Simulation summary

1. Ge$_{2}$Bi$_{2}$Se$_{5}$, sheet: r2SCAN meta-GGA (remark: doubtful) hole mass (harmonic mean over directions) 1.026 m_e
2. 3R-MoSe$_{2}$ (space group No. 160), +1% uniaxial strain along [0001]: r²SCAN+D3(BJ) hole mass (harmonic mean over directions) 0.929 m_e, energy relative to the unstrained cell 0.175 meV/atom, uniaxial stress, positive in tension 0.431 GPa; vs observed: MoSe2 (phase not stated): hole mass 0.75 m_e (monolayer, spin-resolved, heavier of two spin-split valence bands)
3. Pd$_{2}$PtHg$_{2}$O$_{8}$ (space group No. 12): LAK hole mass (harmonic mean over directions) 2.727 m_e
4. Li$_{5}$HF$_{4}$ (space group No. 166), +4.5% biaxial strain in the (0001) plane: SG4 hole mass (harmonic mean over directions) 1.602 m_e, energy relative to the unstrained cell 12.51 meV/atom, mean in-plane stress, positive in tension 5.821 GPa
5. CuPN2 (space group I-42d), +1.6% biaxial strain in the (100) plane: TASK (remark: doubtful) hole mass (harmonic mean over directions) 2.266 m_e
6. CAtN (space group No. 160), on the lattice of CIN: rVV10 hole mass (harmonic mean over directions) 1.177 m_e
7. RbKSrCr$_{2}$O$_{8}$ (space group No. 160), +4.5% biaxial strain in the (0001) plane: HSE06 hybrid DFT (remark: doubtful) hole mass (harmonic mean over directions) 3.594 m_e
8. orthorhombic tridymite (SiO$_{2}$) (space group No. 20), +2% uniaxial strain along [100], other dimensions held: DFT (PBEsol) (remark: doubtful) hole mass (harmonic mean over directions) 2.296 m_e
9. YAgSSe (space group No. 4), at 2 GPa: optB88-vdW hole mass (harmonic mean over directions) 0.538 m_e
10. InGa$_{5}$P$_{2}$As$_{4}$ (space group No. 6), +2.4% biaxial strain in the (001) plane: DFT (PBEsol) (remark: doubtful: the gap is so narrow that the bands may be inverted) hole mass (harmonic mean over directions) 0.210 m_e
11. C$_{6}$H$_{18}$Cl$_{4}$P$_{2}$Si (space group No. 14), at 1 GPa: r²SCAN+rVV10 (remark: doubtful) hole mass (harmonic mean over directions) 2.816 m_e
12. Mg$_{2}$CdAs$_{2}$O$_{8}$ (space group No. 2), on the lattice of Mg2CuAs2O8: DFT (PBEsol) hole mass (harmonic mean over directions) 2.553 m_e
13. Ca$_{2}$MgS$_{3}$ (space group No. 164): WC hole mass (harmonic mean over directions) 0.495 m_e, shear modulus (Hill average) 43.29 GPa, Young's modulus (Hill average) 106.4 GPa, elastic constant C11 119.5 GPa, elastic constant C12 36.39 GPa
14. C$_{17}$H$_{22}$O$_{5}$S (space group No. 1), at 3 GPa: DFT-LDA (remark: doubtful) hole mass (harmonic mean over directions) 3.597 m_e
15. Sr$_{2}$BiTaO$_{6}$ (space group No. 225), on the lattice of Ba2BiTaO6: MGGAC hole mass (harmonic mean over directions) 0.363 m_e
16. Cd$_{6}$S$_{2}$SeTe$_{3}$ (space group No. 156): SCAN hole mass (harmonic mean over directions) 0.205 m_e
17. GaSF (space group No. 156), at 1 GPa: DFT-LDA hole mass (harmonic mean over directions) 1.565 m_e
18. ZnIn2GeO6 (space group R3): DFT (PBEsol) hole mass (harmonic mean over directions) 1.873 m_e
19. Mg$_{2}$GeS$_{4}$ (space group No. 164): r2SCAN meta-GGA hole mass (harmonic mean over directions) 2.099 m_e, shear modulus (Hill average) 29.17 GPa, Young's modulus (Hill average) 74.80 GPa, elastic constant C11 85.08 GPa, elastic constant C12 40.73 GPa
20. C$_{2}$H$_{2}$BClF$_{3}$N (space group No. 2): r²SCAN+D3(BJ) (remark: doubtful) hole mass (harmonic mean over directions) 5.089 m_e
21. LiZn2GaO4 (space group I-42m): OFR2 hole mass (harmonic mean over directions) 0.784 m_e
22. Sr$_{2}$Ca$_{2}$SiGe (space group No. 74): DFT (PBEsol) (remark: doubtful: the gap is so narrow that the bands may be inverted) hole mass (harmonic mean over directions) 0.267 m_e
23. NaCaLuH$_{6}$ (space group No. 174): PBEsol+D3(BJ) hole mass (harmonic mean over directions) 1.432 m_e
24. tI16-B$_{2}$CO: AM05 hole mass (harmonic mean over directions) 0.681 m_e
25. C$_{6}$Al$_{2}$Cl$_{10}$N$_{2}$S$_{4}$ (space group No. 2), +2% uniaxial strain along [001]: r²SCAN+D3(BJ) (remark: doubtful) hole mass (harmonic mean over directions) 3.555 m_e
26. CTe$_{2}$ (space group No. 166): GLLB-SC hole mass (harmonic mean over directions) 0.566 m_e
27. Ga$_{4}$P$_{3}$F$_{3}$ (space group No. 8): WC (remark: doubtful: the cells may differ in a second way, such as a distortion that only some of them made, so their differences needn't come from the stated change) hole mass (harmonic mean over directions) 0.299 m_e
28. CsKInBi (space group No. 160), at 2 GPa: AK13 hole mass (harmonic mean over directions) 1.017 m_e
29. Zn2Cd3S3Se2 (space group Imm2): r2SCAN meta-GGA hole mass (harmonic mean over directions) 0.360 m_e
30. Li4Si2S5O (space group Cm): DFT (PBEsol) hole mass (harmonic mean over directions) 0.817 m_e
31. WS$_{2}$ (space group No. 187), at 4.5 GPa: LDA+SOC hole mass (harmonic mean over directions) 0.816 m_e; vs observed: WS2 (single layer, P63/mmc): hole mass 0.4 m_e (monolayer, film, 110 K, ARPES)
32. Mg4Sn3GeSb8 (space group P1): DFT (PBEsol) hole mass (harmonic mean over directions) 0.112 m_e